DFT results

According to DFT (LDA), Al₃N₂P [Imm2, orthorhombic] has an atomic volume of 12.8 Å^3/atom.
According to DFT-HSE06, WSnO4 [Pnna] (+1.5% biaxial strain in the (100) plane) has an atomic volume of 14.2 Å^3/atom. Experiment gives unstrained WSnO4 (Pnna) a volume of 13.65 Å³/atom (diffraction).
According to DFT-PBEsol, InAl₃Ga₂N₆ [Cm, monoclinic] (+3% equibiaxial strain in (001)) (remark: without LO-TO splitting) has a top zone-centre optical mode of 689 cm-1.
According to r2SCAN+D3(BJ), SrGaAlSe₄ [P4/nbm, tetragonal] has a lowest optical phonon frequency at Γ (imaginary shown as negative) of 50.25 cm-1, a ⟨ε∞⟩ of 5.476, a polarization-averaged long-wavelength refractive index of 2.340 and an extraordinary minus ordinary refractive index of 0.247.
At the DFT-r2SCAN level, CdPt₅P [P4/mmm, tetragonal] (lattice parameters set to MgPt₅P values) shows a mean nearest-neighbour (NN) spacing of 2.510 Å and a mean Cd-site bond distance (CN = 12) of 2.821 Å.
At the DFT-HSE06 level, CaNi₂AgZn₂ [P3̄m1, trigonal] shows a lowest optical phonon frequency at Γ (imaginary shown as negative) of 86.77 cm-1.
At the DFT-PBEsol level, FeCo₂Ga [Fm3̄m, cubic] (+2.4% equibiaxial strain in (001)) shows an atomic volume of 11.4 Å^3/atom. Experimentally, unstrained FeCo2Ga (Fm-3m) has a volume of 11.80 Å³/atom (diffraction).
At the AM05 level, Nb4Pt [Fmmm] shows a near-Fermi-level density of states (DOS, window half-width ≈ 0.2 eV) of 1.068 states/eV per atom.
According to MACE-MPA-0 (machine-learned potential), TaCo₂P₂ [P3̄m1, trigonal] has a polycrystalline shear modulus in the Voigt-Reuss-Hill approximation of 77.23 GPa, an E_VRH of 202.7 GPa, a C11 of 238.9 GPa, a C12 of 125.9 GPa, a C13 of 141.2 GPa and a C33 of 363.3 GPa.
At the PET-OMAD-S (machine-learned potential) level, Al₄PAs₂Sb [P4̄2m, tetragonal] shows a heat of formation of -0.35 eV per atom.
According to DFT-r2SCAN, TiSi3C4 [R3m] (at 4 GPa) has an atomic volume of 10.8 Å^3/atom.
At the MS-PBEl level, PdNiGe [P4/nmm, tetragonal] shows a heat of formation of -0.52 eV per atom.
According to MACE-MPA-0 (machine-learned potential), Hg₄SSe₃ [Cm, monoclinic] has a lowest optical phonon frequency at Γ (imaginary shown as negative) of 19.26 cm-1.
According to MACE-MPA-0 (machine-learned potential), W₃Co [Pm3̄n, cubic] has an atomic volume of 14.7 Å^3/atom.
At the DFT-r2SCAN level, Ag₃NbO₄ [Imm2, orthorhombic] (lattice parameters set to In₃NbO₄ values) shows a computed band gap Eg of 0.42 eV.
At the PBEsol+DMFT level, Mn₂N [P6₃/mmc, hexagonal] (at 6 GPa) shows a largest local d moment surviving at long times in the paramagnet of 0.355 Bohr magnetons, an instantaneous d-shell moment (maximum over sites) of 2.009 Bohr magnetons and a mass enhancement m*/m of 1.475.